DFT results

1. Fe3Co (P4/nmm): HSE06 density of states within about 0.2 eV of the Fermi level 0.312 states/eV per atom, spin polarisation near the Fermi level -32.24 %, largest spin moment on one atom 3.126 μB
2. MoZr<sub>2</sub>Ti<sub>2</sub>C<sub>5</sub> (R3m), neutral vacant C site (site 5 of 5), 40-atom cell, from the pure elements: HSE06 (remark: doubtful: it includes the strain energy of another functional's geometry) formation energy -0.13 eV
3. Sc4HfTiO10 (Cm), neutral Ti-on-Sc antisite (site 2 of 4), 48-atom cell, from the pure elements: MACE-MPA-0 (machine-learned potential) formation energy 0.92 eV
4. TaHfGe (I4/mmm), (001) surface, 14.6 Å film: r2SCAN+D3(BJ)-ATM surface energy 2.10 J/m2
5. AlYSi (I4<sub>1</sub>md), (110) surface, 5.7 Å film: HSEsol density of states within about 0.2 eV of the Fermi level 0.399 states/eV per atom
6. Cd<sub>3</sub>S<sub>2</sub>Te (Imm2), (100) surface, 8.5 Å film: PBEsol electron affinity 4.14 eV
7. Zn<sub>2</sub>BaSi<sub>2</sub> (I4/mmm), (100) surface, 4.4 Å film: LDA (remark: doubtful: it includes the strain energy of another functional's geometry) surface energy 0.98 J/m2
8. Zr2PdAl (P4/mmm), (110) surface, 8.5 Å film: PBEsol surface energy 1.76 J/m2
9. RhNbBaO<sub>6</sub> (P312), (11-20) surface, 7.9 Å film: HSE06 theoretical band gap 1.46 eV
10. Ca2HFCl2 (P-4m2): rVV10 volume 17.0 Å³/atom
11. wolframite-type MgWO4 (P2/c), Ag substituting for W, 1 in 4: DSH theoretical gap between filled and empty levels 2.597 eV, net spin moment of the cell 1 μB, largest spin moment on one atom 0.697 μB
12. PtCs<sub>2</sub>Cl<sub>2</sub>Br<sub>2</sub> (Pmm2), Se at the Br position, 1 in 8: PBEsol net spin moment of the cell 1 μB, largest spin moment on one atom 0.350 μB
13. cubic AlNaCs<sub>2</sub>F<sub>6</sub> (Fm-3m), (110) surface, 9.1 Å film: HSE06 mean distance to the nearest neighbour 2.090 Å, distance between the film's outermost nuclei 8.483 Å, shortest distance between two atoms 1.762 Å
14. ZnCo<sub>2</sub>Zr<sub>3</sub> (P4/mmm), neutral interstitial N, 24-atom cell: r2SCAN largest shift of a host atom 0.311 Å
15. Cs2TlMnCl6 (Fm-3m), neutral Cl vacancy, 40-atom cell: PBEsol+DMFT largest lasting moment of a d shell in the paramagnet 4.736 μB, largest instantaneous moment of a d shell 4.765 μB
16. NbTiC (R3m), (11-20) surface, 6.2 Å film: PBEsol work function 3.35 eV
17. Sn<sub>3</sub>O<sub>4</sub> (P2<sub>1</sub>/c), Zr at the Sn position (6-fold site), 16.7% Zr: HSE06+D3 theoretical widest gap near the Fermi level 2.581 eV, theoretical gap between filled and empty levels 2.581 eV [experiment: Sn3O4 (P21/c): band gap 2.46 eV (powder, nanostructure, UV-vis diffuse reflectance)]
18. NbRbCl<sub>6</sub> (R-3), (11-20) surface, 4.7 Å film: MS0 electron affinity 4.94 eV
19. Ni<sub>2</sub>Co<sub>2</sub>Hf<sub>3</sub>Si<sub>5</sub> (Pmm2), neutral Si-on-Co antisite (next to 2 Hf and 6 Si), 24-atom cell: PBEsol density of states within about 0.4 eV of the Fermi level 0.242 states/eV per atom
20. Sn<sub>2</sub>CdPbSe<sub>4</sub> (P-1), neutral interstitial Cu, 32-atom cell, from the pure elements: PBEsol formation energy 1.16 eV
21. PdTaTiHf (P4mm), (110) surface, 4.6 Å film: mBEEF density of states within about 0.2 eV of the Fermi level 1.181 states/eV per atom
22. Ti<sub>3</sub>Se<sub>4</sub> (P6<sub>3</sub>/m), Ir at the Ti position, 1 in 12: PBEsol substitution energy 3.38 eV
23. AgAuZr<sub>2</sub> (P4/mmm): EAM (force field) bulk modulus 124 GPa
24. BaRh2P2 (I4/mmm), Fe substituting for Rh, 1 in 10: PBEsol substitution energy 0.09 eV